MgHfSi2O7 in C2 (-1.2% biaxial strain in the (010) plane) was studied in PBEsol (remark: doubtful), where its hole mass (harmonic mean over directions) equals 2.671 m_e.
hexagonal B2NP in P-6m2, No. 187 (at 2 GPa) was studied in PET-OMat-S+D3(BJ) (machine-learned potential), where its volume equals 12.3 Å³/atom.
Within PBEsol, monoclinic Sr2ZrSnO6 in C2/m, No. 12 (remark: doubtful) is found to have a hole mass (harmonic mean over directions) of 2.117 m_e.
ScGaAl2O6 in R3 was studied in r2SCAN, where its theoretical band gap equals 4.89 eV.
When unstrained TiO2 (Pbca) is measured, the volume is 10.72 Å³/atom (diffraction). brookite TiO2 (-2% uniaxial strain along [001]) was studied in Buckingham (force field), where its volume equals 10.5 Å³/atom.
beta-Ti was studied in optB88-vdW, where its density of states within about 0.2 eV of the Fermi level equals 2.240 states/eV per atom, its mean Fermi velocity equals 3.043 10⁵ m/s and its largest spin moment on one atom equals 0.000 μB.
Within LDA, tetragonal TiInP2 in P4/mmm, No. 123 is found to have a volume of 17.6 Å³/atom.
rhombohedral Ge9Sn in R3m, No. 160 was studied in r2SCAN (remark: doubtful: it includes the strain energy of another functional's geometry), where its formation energy equals 0.03 eV/atom.
monoclinic Co4VZrSi4 in C2/m, No. 12 (on the lattice of Co4HfZrSi4) was studied in PBEsol, where its density of states within about 0.2 eV of the Fermi level equals 0.666 states/eV per atom, its spin polarisation near the Fermi level equals 14.08 % and its largest spin moment on one atom equals 0.911 μB.
Within PBEsol, tetragonal ZnGe4S5 in I4/mmm, No. 139 (at 2 GPa) is found to have a volume of 17.9 Å³/atom.
When unstrained BP (F-43m) is measured, the band gap is 2.0 eV (300 K). Within PBEsol, cubic BP in F-43m, No. 216 (on the lattice of BAs) is found to have a theoretical band gap of 1.30 eV.
RuIn3 in P42/mnm (+1.5% uniaxial strain along [110]) was studied in PBE, where its volume equals 23.3 Å³/atom.
monoclinic NiIrCl6 in C2, No. 5 (-4.5% uniaxial strain along [100], other dimensions held) was studied in LDA, where its density of states within about 0.2 eV of the Fermi level equals 0.514 states/eV per atom, its spin polarisation near the Fermi level equals 93.15 %, its largest spin moment on one atom equals 0.752 μB, its energy relative to the unstrained cell equals 11.68 meV/atom and its uniaxial stress, positive in tension equals -4.649 GPa.
Within PBEsol, monoclinic SnGe2Te3 in Cm, No. 8 is found to have a theoretical band gap of 0.35 eV.
ScAl3O6 in R3 was studied in PBEsol, where its mean electron effective mass equals 2.46 m_e.
Within LDA, tetragonal MgZnO2 in P-4m2, No. 115 (+1.8% shear strain between [100] and [001]) is found to have a mean distance to the nearest neighbour of 1.948 Å, a shortest distance from O to its first shell of neighbours of 1.944 Å and a longest distance from O to its first shell of neighbours of 1.959 Å.
Within r2SCAN, hexagonal HfWN2 in P-6m2, No. 187 is found to have a density of states within about 0.2 eV of the Fermi level of 0.112 states/eV per atom.
As measured, LaAs (Fm-3m) has a = 6.137 Å (NaCl type). Within PBEsol, rock-salt LaAs in Fm-3m is found to have a density of 6.214 g/cm³, a mean distance to the nearest neighbour of 3.057 Å, a lattice constant a of 6.114 Å and a mean distance from the As site to its 6 nearest neighbours of 3.057 Å.
Within PBE, tetragonal ScTaFe3Pt3 in P-4m2, No. 115 (+2% biaxial strain in the (001) plane) is found to have a lattice constant a of 3.925 Å, a lattice constant c of 7.759 Å, a density of 13.60 g/cm³, a mean distance to the nearest neighbour of 2.698 Å, a shortest distance from Sc to its first shell of neighbours of 2.775 Å and a longest distance from Sc to its first shell of neighbours of 2.865 Å.
Experiment gives unstrained CaF2 (fluorite, Fm-3m) a static permittivity of 6.7 (at 640 kHz). cubic CaF2 (+1% biaxial strain in the (111) plane) was studied in LDA, where its static dielectric constant equals 7.5.
Within PET-OMAD-S (machine-learned potential), rhombohedral Sr2N in R-3m, No. 166 (+2.4% uniaxial strain along [0001], other dimensions held) (remark: without LO-TO splitting) is found to have a highest zone-center phonon frequency of 347 cm-1.
Within LDA, hexagonal GaBP2 in P-6m2, No. 187 is found to have a volume of 19.4 Å³/atom.
rhombohedral NaAuBr2 in R-3m, No. 166 (at 2 GPa) was studied in r2SCAN, where its change in volume equals -5.237 %.
LiLaVAs2 in Pmmm was studied in LDA, where its formation energy equals -0.69 eV/atom.
CoCuTe3 in C2/m (-2% biaxial strain in the (001) plane) was studied in rev-vdW-DF2, where its volume equals 21.7 Å³/atom.
γ-SnF2 in P41212 (+3% uniaxial strain along [001]) was studied in PBEsol, where its hole mass (harmonic mean over directions) equals 1.732 m_e, its energy relative to the unstrained cell equals 0.901 meV/atom and its uniaxial stress, positive in tension equals 0.823 GPa.
A 2D slab of GeBiSbS4 was studied in LDA, where its lattice constant a equals 3.823 Å, its mean distance to the nearest neighbour equals 2.642 Å, its height between the outermost atoms equals 9.811 Å, its shortest distance from S to its first shell of neighbours equals 2.478 Å and its longest distance from S to its first shell of neighbours equals 2.956 Å.
Within r2SCAN, cubic Nb3Sn in Pm-3m, No. 221 (-1.5% biaxial strain in the (111) plane) is found to have a density of states within about 0.2 eV of the Fermi level of 0.919 states/eV per atom, a mean Fermi velocity of 3.122 10⁵ m/s, an energy relative to the unstrained cell of 8.470 meV/atom and a mean in-plane stress, positive in tension of -4.757 GPa.
Within SevenNet-l3i5 (machine-learned potential), CuPt-ordered In2PAs is found to have an energy relative to the P3m1 structure of -0.35 meV/atom.
Within MACE-MPA-0 (machine-learned potential), tetragonal TiNb3Co8 in P-4m2, No. 115 (remark: without LO-TO splitting) is found to have a highest zone-center phonon frequency of 331 cm-1.
rhombohedral Sn4S5Se3 in R3m, No. 160 (-0.8% biaxial strain in the (0001) plane) was studied in LDA, where its volume equals 23.4 Å³/atom.
Experiment gives GeO2 (P42/mnm) a volume of 9.26 Å³/atom (diffraction). triclinic GeO2 in P1, No. 1 was studied in PW91, where its volume equals 19.4 Å³/atom.